Calculated properties

1. BeTeO4 (I-4): DFT (PBEsol) ΔE$_f$ -1.4 eV atom⁻¹
2. AsIn$_6$P$_5$ (C222, #21): GFN1-xTB (tight binding) (remark: without LO-TO splitting) highest optical phonon frequency at Γ 343 cm^-1
3. O$_9$PbSr$_2$Ti$_3$ (P4/mmm, #123), -0.5% (001) biaxial strain: r2SCAN meta-GGA volume 12 Å³/atom
4. HfO$_6$Zr$_2$ (C2, #5), -3% [001] uniaxial strain: HSE06@PBE computed band-gap energy 6.1 eV
5. BaBiO2Cl (Cmcm), -2% biaxial strain in the (001) plane: HSEsol computed smallest direct gap 4.433 eV [lab value: unstrained BaBiO2Cl (Cmcm): band gap = 3.71 eV (powder, UV-vis diffuse reflectance)]
6. GeS$_4$Y$_2$ (I$\bar{4}$m2, #119): DFT-LDA computed smallest direct gap 1.218 eV
7. AsMn (P6$_3$/mmc, #194), initial structure: wurtzite: DFT (PBE) (remark: not the ground state; doubtful) average v$_F$ 3.417 10⁵ m/s
8. AlBP$_2$ (R3m, #160): optB88-vdW computed smallest direct gap 1.486 eV
9. wurtzite GaN: DFT (PBEsol) static dielectric constant ε$_0$ 11 [lab value: static permittivity = 9 (hexagonal, 298 K)]
10. Al3V3N8 (P-6): MACE-MPA-0 (machine-learned potential) ΔE$_f$ -0.9 eV atom⁻¹
11. HfTe2 (P-3m1): PBE+D3(BJ) ΔE$_f$ -0.8 eV atom⁻¹
12. tetragonal BaO$_3$Ti: revPBE (remark: doubtful: it includes the strain energy of another functional's geometry) relative energy vs. the Pm$\bar{3}$m polymorph -16.99 meV/atom
13. AlAsIn$_2$P$_2$ (P3m1, #156), +3% (0001) biaxial strain: DFT (PBE) volume 27 Å³/atom
14. Fe$_2$Si (P6$_3$/mmc, #194): DFT (PBEsol) cell parameter a 3.951 Å, cell length c 4.801 Å, theoretical density 7.153 g/cm^3, average nearest-neighbour interatomic distance 2.321 Å [lab value: Fe2Si (phase not stated): density = 7 g/cm³]
15. anatase-type O$_2$Zr (I4$_1$/amd, #141): HSE06 hybrid DFT computed smallest direct gap 5.836 eV [lab value: O2Zr (monoclinic, P21/c): smallest direct gap = 5.3 eV (electron energy loss spectroscopy)]
16. AuAgO8Br2 (R3m): MACE-MPA-0+D3(BJ) (machine-learned potential) volume 27 Å³/atom